Simulation summary

ErLi2Au3 (P4/mmm) | SevenNet-l3i5 (machine-learned potential) (remark: not the ground state) | VRH shear modulus G: 17.88 GPa | E_VRH: 49.12 GPa | C11: 72.17 GPa | C12: 52.27 GPa | C13: 63.70 GPa | C33: 103.1 GPa
Ni5Al3 (P3m1) | EAM (force field) (remark: doubtful: it relaxed to a cell whose proportions differ from the given one's by over 8%) | VRH shear modulus G: 33.91 GPa | E_VRH: 89.61 GPa | C11: 134.2 GPa | C12: 68.10 GPa | C13: 50.24 GPa | C33: 146.1 GPa; vs expt.: Ni5Al3 (Cmmm): Young's modulus 196 GPa
TiW4 (Fmmm) | MACE-MPA-0 (machine-learned potential) | VRH shear modulus G: 109.5 GPa | E_VRH: 289.5 GPa | Poisson's ratio (Voigt–Reuss–Hill average): 0.322 | longitudinal acoustic velocity (polycrystalline average): 5.075 km s⁻¹ | polycrystalline transverse sound velocity: 2.603 km s⁻¹ | Debye temperature derived from elastic moduli: 343.8 K
Sc2MnAuC (P4/mmm) | r²SCAN (remark: not the ground state; doubtful) | VRH shear modulus G: 78.24 GPa | E_VRH: 192.9 GPa | C11: 250.5 GPa | C12: 41.55 GPa | C13: 61.98 GPa | C33: 252.7 GPa
Sc2SbS (Pmmn) | PET-OMAD-S (machine-learned potential) | VRH shear modulus G: 46.27 GPa | E_VRH: 115.7 GPa | Poisson's ratio (Voigt–Reuss–Hill average): 0.251 | longitudinal acoustic velocity (polycrystalline average): 5.382 km s⁻¹ | polycrystalline transverse sound velocity: 3.104 km s⁻¹ | Debye temperature derived from elastic moduli: 371.5 K
Ga2Al2P3Sb (Cm) | MACE-MPA-0+D3(BJ) (machine-learned potential) | VRH shear modulus G: 37.50 GPa | E_VRH: 97.70 GPa | Poisson's ratio (Voigt–Reuss–Hill average): 0.303 | empirically estimated Vickers hardness: 5.663 GPa | longitudinal acoustic velocity (polycrystalline average): 5.872 km s⁻¹ | polycrystalline transverse sound velocity: 3.124 km s⁻¹
CuHg2GaTe4 (I-4) | r²SCAN | VRH shear modulus G: 19.44 GPa | E_VRH: 51.22 GPa | C11: 63.35 GPa | C12: 38.78 GPa | C13: 38.83 GPa | C33: 60.97 GPa
Cd4GeSiO8 (P2/m) | MACE-MPA-0 (machine-learned potential) | VRH shear modulus G: 53.53 GPa | E_VRH: 143.9 GPa | Poisson's ratio (Voigt–Reuss–Hill average): 0.344 | longitudinal acoustic velocity (polycrystalline average): 5.712 km s⁻¹ | polycrystalline transverse sound velocity: 2.786 km s⁻¹ | Debye temperature derived from elastic moduli: 410.8 K
CrMnAs2 (Pmn2_1) | MACE-MPA-0 (machine-learned potential) | VRH shear modulus G: 66.34 GPa | E_VRH: 147.6 GPa | Poisson's ratio (Voigt–Reuss–Hill average): 0.112 | longitudinal acoustic velocity (polycrystalline average): 4.641 km s⁻¹ | polycrystalline transverse sound velocity: 3.068 km s⁻¹ | Debye temperature derived from elastic moduli: 404.2 K
Hf2VGe2 (P4/mbm) | PET-OMat-S (machine-learned potential) | VRH shear modulus G: 85.99 GPa | E_VRH: 215.5 GPa | C11: 236.9 GPa | C12: 125.5 GPa | C13: 87.68 GPa | C33: 235.6 GPa
Al3Cu3SeS5 (P31m) | PET-OMat-S (machine-learned potential) | VRH shear modulus G: 30.00 GPa | E_VRH: 80.63 GPa | C11: 121.1 GPa | C12: 68.66 GPa | C13: 57.92 GPa | C33: 167.3 GPa
La3Pt2Ge2 (Immm) | PET-OMat-S (machine-learned potential) | VRH shear modulus G: 17.89 GPa | E_VRH: 49.44 GPa | Poisson's ratio (Voigt–Reuss–Hill average): 0.382 | longitudinal acoustic velocity (polycrystalline average): 3.253 km s⁻¹ | polycrystalline transverse sound velocity: 1.423 km s⁻¹ | Debye temperature derived from elastic moduli: 162.4 K
LaCe5IrSe2 (Amm2) | MACE-MPA-0 (machine-learned potential) | VRH shear modulus G: 25.89 GPa | E_VRH: 66.32 GPa | Poisson's ratio (Voigt–Reuss–Hill average): 0.281 | longitudinal acoustic velocity (polycrystalline average): 3.144 km s⁻¹ | polycrystalline transverse sound velocity: 1.736 km s⁻¹ | Debye temperature derived from elastic moduli: 195.5 K
Cd2Mg2Se3Te (P3m1) | PET-MAD-S 1.6 (machine-learned potential) | VRH shear modulus G: 15.79 GPa | E_VRH: 42.38 GPa | C11: 67.19 GPa | C12: 35.48 GPa | C13: 31.58 GPa | C33: 70.96 GPa
Sn2SeTe (Cm) | rev-vdW-DF2 | VRH shear modulus G: 16.81 GPa | E_VRH: 42.12 GPa | Poisson's ratio (Voigt–Reuss–Hill average): 0.252 | longitudinal acoustic velocity (polycrystalline average): 2.870 km s⁻¹ | polycrystalline transverse sound velocity: 1.652 km s⁻¹
Rb2MnI4 (I4/mmm) | LDA (remark: not the ground state) | VRH shear modulus G: 5.51 GPa | E_VRH: 15.00 GPa | C11: 32.24 GPa | C12: 6.20 GPa | C13: 12.42 GPa | C33: 35.97 GPa
Hg5BeS3Se3 (P3m1) | PET-OMat-S (machine-learned potential) | VRH shear modulus G: 13.99 GPa | E_VRH: 38.22 GPa | C11: 59.39 GPa | C12: 38.42 GPa | C13: 36.28 GPa | C33: 96.99 GPa
KZnP (P-6m2) | GGA-PBEsol | VRH shear modulus G: 27.71 GPa | E_VRH: 67.80 GPa | C11: 124.5 GPa | C12: 36.70 GPa | C13: 7.87 GPa
dicesium pentasulfide (Cs2S5) (C2/m) | PET-OMAD-S (machine-learned potential) | VRH shear modulus G: 9.55 GPa | E_VRH: 24.52 GPa | Poisson's ratio (Voigt–Reuss–Hill average): 0.284 | longitudinal acoustic velocity (polycrystalline average): 3.012 km s⁻¹ | polycrystalline transverse sound velocity: 1.655 km s⁻¹ | Debye temperature derived from elastic moduli: 178.8 K
K2FeSe2O6 (R-3m) | MACE-MPA-0 (machine-learned potential) | VRH shear modulus G: 15.83 GPa | E_VRH: 42.93 GPa | C11: 94.48 GPa | C12: 51.15 GPa | C13: 22.33 GPa | C33: 77.57 GPa
InAl5As4Sb2 (P3m1) | r²SCAN | VRH shear modulus G: 34.84 GPa | E_VRH: 88.42 GPa | C11: 112.5 GPa | C12: 42.07 GPa | C13: 31.78 GPa | C33: 138.8 GPa
BaHfSb2O8 (P-3m1) | MACE-MPA-0+D3(BJ) (machine-learned potential) | VRH shear modulus G: 17.51 GPa | E_VRH: 48.19 GPa | C11: 116.9 GPa | C12: 81.26 GPa | C13: 31.12 GPa | C33: 88.09 GPa
scandium oxide (Sc2O3) (P6_3/mmc) | GGA-PBEsol | VRH shear modulus G: 69.42 GPa | E_VRH: 183.8 GPa | C11: 285.2 GPa | C12: 179.1 GPa | C13: 103.4 GPa; vs expt.: Sc2O3 (Ia-3): shear modulus 90.5 GPa (on a polycrystal), Young's modulus 225 GPa (ceramic)
BaSrPb (P4/nmm), with the lattice vectors of BaCaPb | N12 | VRH shear modulus G: 10.94 GPa | E_VRH: 29.00 GPa | C11: 41.76 GPa | C12: 15.71 GPa | C13: 22.08 GPa | C33: 48.33 GPa